crystal & symmetry & case & method & remark & result & observed \\
\hline
Na$_{3}$TeF & No. 221 & - & revTPSS & - & hole effective mass (harmonic mean over directions) 0.803 m_e & - \\
CmPt$_{2}$ & No. 227 & uniaxial [111] strain of +1%, laterally clamped & DFT-r2SCAN & - & net magnetic moment μ 2.35 μB per atom & - \\
barium vanadium nickel phosphide (BaVNiP$_{2}$) & No. 119 & (001) plane strained biaxially by +1% & PBEsol+DMFT & - & maximum PM-phase persistent d-shell moment 0.773 μ_B; max. instantaneous d moment 2.001 μ_B; quasiparticle mass enhancement 1/Z 1.705 & - \\
Zr-Ti-Cu compound Zr$_{2}$TiCu$_{3}$ & No. 123 & - & r2SCAN+rVV10 & - & DOS near E$_{F}$ (about ±0.2 eV) 0.632 states/eV per atom; spin polarization near the Fermi level 6.07 %; maximum local spin moment 0.646 μ_B & - \\
Ni-Zn-Ga compound Ni$_{3}$Zn$_{3}$Ga$_{2}$ & No. 47 & - & DFT-r2SCAN & - & average volume per atom 12.4 Å³/atom & - \\
Mg$_{4}$S$_{2}$SeTe & No. 115 & - & revTPSS & - & heat of formation -1.26 eV atom⁻¹ & - \\
B2 VRu & Pm-3m & - & DFT (LDA) & - & DOS near E$_{F}$ (about ±0.2 eV) 1.672 states/eV per atom; mean carrier speed at the Fermi energy 3.015 10⁵ m/s & - \\
C11H13ClN2O & P-1 & - & r2SCAN+D4 & doubtful & hole effective mass (harmonic mean over directions) 5.492 m_e & - \\
HfZr3N4 & C2/m & +1.5% uniaxial strain along [100] & rev-vdW-DF2 & - & calculated band-gap energy 0.00 eV & - \\
CuAl2-type iron digermanide & - & +1.5% [001] uniaxial strain & DFT-PBEsol & - & net magnetic moment μ 0.35 μB per atom & - \\
Y$_{2}$AsSb & No. 156 & at p = 6 GPa & MACE-MPA-0 (machine-learned potential) & - & average volume per atom 25.7 Å³/atom & - \\
ZnCoSr$_{2}$O$_{2}$Te$_{2}$ & No. 156 & - & MACE-MPA-0 (machine-learned potential) & without LO-TO splitting & highest phonon wavenumber at q = 0 (without LO–TO splitting) 520 cm-1 & - \\
Ca$_{2}$Cs$_{2}$AsSb & No. 99 & constrained to the Cs$_{2}$Sr$_{2}$AsSb lattice & DFT-r2SCAN & - & hole effective mass (harmonic mean over directions) 2.329 m_e & - \\
Co-Cu compound Co$_{5}$Cu$_{2}$ & No. 12 & - & SevenNet-0 (machine-learned potential) & - & average volume per atom 11.1 Å³/atom & - \\
Co-Pd-Zn compound CoPd$_{4}$Zn & No. 123 & - & DFT-r2SCAN & doubtful: the cell isn't fully relaxed & DOS near E$_{F}$ (about ±0.2 eV) 0.653 states/eV per atom; spin polarization near the Fermi level -55.96 %; maximum local spin moment 2.318 μ_B; orbital moment of the most magnetic element 0.092 μ_B & - \\
BaCrF6 & Fm-3m & - & MACE-MPA-0 (machine-learned potential) & - & K$_{0}$ 39 GPa & - \\
Li-Mg-Ru-Zn compound Li$_{3}$MgRu$_{4}$Zn$_{4}$ & No. 8 & - & WC & doubtful: it includes the strain energy of another functional's geometry & heat of formation 0.06 eV atom⁻¹ & - \\
Pd-Cu compound PdCu & No. 166 & at p = 9 GPa & DFT-r2SCAN & - & average volume per atom 12.8 Å³/atom & PdCu (Pm-3m) at ambient pressure: volume = 13.34 Å³/atom (diffraction) \\
Al$_{4}$N$_{2}$PAs & No. 160 & (11-20) plane strained biaxially by +2.4% & PET-OMat-S (machine-learned potential) & - & average volume per atom 16.2 Å³/atom & - \\
HgSb2 & P-3m1 & - & r2SCAN+D4 & - & DOS near E$_{F}$ (about ±0.2 eV) 0.310 states/eV per atom; mean carrier speed at the Fermi energy 8.288 10⁵ m/s & - \\
indium gallium aluminum arsenide (InGa$_{2}$Al$_{3}$As$_{6}$) & No. 156 & +1.6% [11-20] uniaxial strain & DFT-HSE06 & - & electron band mass 0.17 m_e & - \\
zinc cadmium oxide (Zn$_{2}$CdO$_{3}$) & No. 36 & - & DFT-HSE06 & - & unit cell dimension a 10.14 angstrom; unit-cell parameter b 5.843 angstrom; c lattice constant 5.352 angstrom; calculated density 6.099 g cm⁻³; avg. NN distance r$_{NN}$ 2.013 angstrom & - \\
AlB$_{6}$P$_{7}$ & No. 146 & - & DFT-PBEsol & - & hole effective mass (harmonic mean over directions) 0.300 m_e & - \\
Al$_{5}$Ga$_{3}$PAs$_{7}$ & No. 160 & at p = 1.5 GPa & DFT-PBEsol & - & average volume per atom 22.1 Å³/atom & - \\